First-principles data

Ba3NiO4 [R-3c], +2.4% uniaxial strain along [11-20]
functional: r2SCAN meta-GGA
largest spin moment on one atom: 1.376 μB
energy relative to the unstrained cell: 3.194 meV/atom
uniaxial stress, positive in tension: 2.219 GPa

monoclinic LaTe₂ [C2/m], +1.5% uniaxial strain along [100]
functional: RS-DDH
calculated band gap: 0.90 eV

post-perovskite CaSnO₃, -2% uniaxial strain along [100]
functional: GW (G0W0 from PBEsol)
calculated band gap: 4.48 eV
experiment: unstrained CaSnO3 (Pnma): optical gap 4.44 eV (at an unstated temperature)

cubic MnCu₂Al [Fm3̄m], on the lattice of MnNi2Al
functional: HISS
calculated band gap: 0.00 eV
experiment: unstrained MnCu2Al (Heusler, Fm-3m): band gap 0 eV (metallic, no gap)

monoclinic CsRb₂KAu₂Bi₂ [Pm]
functional: mBEEF
hole mass (harmonic mean over directions): 2.074 m_e
energy of mixing from CsK3Au2Bi2 and CsRb3Au2Bi2 in the Pm structure: -0.369 meV/atom

6R-PbI₂ [R3̄m]
functional: evGW0@r²SCAN
calculated band gap: 3.33 eV
experiment: PbI2 (P-3m1): band gap 2.32 eV (298 K, direct)

tetragonal Ta₆Zn₂AlIn₃ [I4mm]
functional: GGA-PBEsol
bulk modulus: 161 GPa

Zr2HfNbSe8 [C2/m], +2% biaxial strain in the (100) plane, other dimensions held
functional: optB86b-vdW
density of states within about 0.4 eV of the Fermi level: 0.380 states/eV per atom